orthorhombic Cs2SiP2 [Ibam] by r2SCAN+rVV10 (remark: without LO-TO splitting) -> highest phonon wavenumber at q = 0 (without LO–TO splitting) 476 cm-1
rhombohedral Li4Mg2ON2 [R3m] by HSE06 hybrid DFT -> calculated bandgap energy 2.49 eV
tetragonal BaRu2B2 [I4/mmm] by r2SCAN meta-GGA -> net magnetic moment μ 0.00 Bohr magnetons per atom
rhombohedral Ca3Hg2I6 [R-3m] by optB86b-vdW -> crystallographic density D_x 4.88 g/cc, E_hull (compound itself excluded from the hull) 38 meV/atom
rhombohedral ordered Cs0.5Rb0.5GeBr3 [R3] by r2SCAN meta-GGA -> net magnetic moment μ 0.00 Bohr magnetons per atom
cubic NiSi3P4 [P-43m] by r2SCAN meta-GGA -> crystallographic density D_x 3.20 g/cc, E_hull (compound itself excluded from the hull) 17 meV/atom, cohesive energy 4.31 eV/atom
rhombohedral TlAcSe2 [R-3m] by r2SCAN, of the electrons alone -> refraction index 2.538, linear birefringence 0.003
ZnBe4S5 [Imm2] by r2SCAN meta-GGA -> crystallographic density D_x 2.83 g/cc, E_hull (compound itself excluded from the hull) 18 meV/atom, cohesive energy 4.30 eV/atom
BaZnO2 [I-42d] by r2SCAN meta-GGA -> net magnetic moment μ 0.00 Bohr magnetons per atom
MgIn2S4 [Fd-3m] by r2SCAN meta-GGA -> average electron effective mass 0.40 m₀
BiOAt [R-3m] by r2SCAN+rVV10 -> average electron effective mass 0.32 m₀
4H-tin(IV) sulfide by HSE06 hybrid DFT -> calculated smallest direct gap 2.39 eV, calculated band gap with SOC 2.15 eV; vs lab value: band gap 2.22 eV (4-layer polytype, optical absorption); SnS2 (P-3m1): smallest direct gap 2.88 eV (optical measurement)
monoclinic LiAgF4 [C2/m] by HSE06 hybrid DFT -> calculated smallest direct gap 3.21 eV
hexagonal antiperovskite Ba3SbN [P63/mmc] by r2SCAN meta-GGA -> optical dielectric constant 9.01
tetragonal Lu2C3Cl2 [I4/mmm] by r2SCAN+D4 with independent particles and r2SCAN+D4's gap -> independent-particle electronic dielectric constant 5.94, variation of the optical absorption onset with polarisation 0.42 eV
hexagonal NbSb [P-6m2] by r2SCAN+rVV10 -> cell volume per atom 21.0 Å³/atom
RbCaBr3 [Pnma] by r2SCAN+rVV10 -> frequency of the lowest-lying optical mode 32 cm-1, highest zone-centre vibrational frequency including the LO shift 249 cm-1, combined spectral width of the hyperbolic regions 54 cm-1, frequency of the softest polar mode 44 cm-1
trigonal Ba5Au4Te3 [P-3m1] by r2SCAN+rVV10 -> spectral width of the transparent region above the lowest plasmon frequency 0.00 eV, energy width of the hyperbolic regime 0.38 eV, chroma in the L*a*b* color space 10, perceptual lightness L* 62, red–green coordinate a* -1, yellowness (b*) 10
monoclinic CaPt3Si2 [C2/m] by r2SCAN meta-GGA -> crystallographic density D_x 10.85 g/cc, E_hull (compound itself excluded from the hull) 35 meV/atom, cohesive energy 5.69 eV/atom, DOS(E_F) 0.286 per eV per atom
monoclinic caesium molybdate (Cs2MoO4) [Cm] by r2SCAN meta-GGA -> net magnetic moment μ 0.00 Bohr magnetons per atom
VO2F [Cc] by r2SCAN meta-GGA -> cell volume per atom 12.1 Å³/atom
tetragonal SrRhH2 [P4/mmm] by r2SCAN meta-GGA -> room-temperature resistivity 4.0 μΩ·cm
monoclinic SrS4O13 [C2/c] by r2SCAN+rVV10 -> cell volume per atom 14.5 Å³/atom
Ba3Br4Cl4 [C2/m] by r2SCAN+rVV10 -> net magnetic moment μ 0.00 Bohr magnetons per atom